How well do first-principles methods describe Nd5Fe2B6 (R-3m)?

Volume
- calculated, DFT (r2SCAN): 16.46 Å³/atom
- experiment: 16.09 Å³/atom (diffraction)